First-principles data

IrSc2 (#62) by DFT (r2SCAN) => average volume per atom 20 A^3/atom
RbNp2Cl8 (P-1) by r²SCAN+U => average volume per atom 27 A^3/atom
Hf2RhZn (P4/mmm) by DFT (r2SCAN) => average volume per atom 18 A^3/atom
Cu2Te2O5Br2 (#81) by r²SCAN+U => average volume per atom 18 A^3/atom [lab value: volume = 17.80 Å³/atom (diffraction)]
Mn2AgI6 (#162) by r²SCAN+U+rVV10 => average volume per atom 33 A^3/atom
ZnCu2Pt5Y2 (#127) by DFT (r2SCAN) => average volume per atom 17 A^3/atom
NiP2S6 (#5) by r²SCAN+rVV10 => average volume per atom 20 A^3/atom
InAu5Cu4 (#123) by DFT (r2SCAN) => average volume per atom 16 A^3/atom
Rh6Mn2B (#225) by DFT (r2SCAN) => average volume per atom 13 A^3/atom
AuHgAg2Cl6 (#1) by r²SCAN+rVV10 => average volume per atom 25 A^3/atom
Al8Ni2Ca (#55) by DFT (r2SCAN) => average volume per atom 16 A^3/atom
Cd(C2H6OS)2(SCN)2 (P-1) by r²SCAN+rVV10 => average volume per atom 12 A^3/atom [lab value: volume = 12.65 Å³/atom (293 K, diffraction)]
RhNiCaO4 (#15) by r²SCAN+U => average volume per atom 11 A^3/atom
Au6Ba12N (#148) by DFT (r2SCAN) => average volume per atom 41 A^3/atom
TiZrN (#12) by DFT (r2SCAN) => average volume per atom 14 A^3/atom
Zn2MgY3 (#123) by DFT (r2SCAN) => average volume per atom 24 A^3/atom
ErSb2O4Cl (#123) by DFT (r2SCAN) => average volume per atom 15 A^3/atom
CuMgCa (#63) by DFT (r2SCAN) => average volume per atom 23 A^3/atom
In2Zn2La3 (#12) by DFT (r2SCAN) => average volume per atom 28 A^3/atom
Pu2PCl2 (#166) by r²SCAN+rVV10 => average volume per atom 26 A^3/atom
Mo4Nb3 (#148) by DFT (r2SCAN) => average volume per atom 17 A^3/atom
WK2F7 (#15) by r²SCAN+U => average volume per atom 16 A^3/atom
PuPm2Cs2S6 (#12) by r²SCAN+rVV10 => average volume per atom 32 A^3/atom
HgSrCs2Cl6 (#225) by r²SCAN+rVV10 => average volume per atom 32 A^3/atom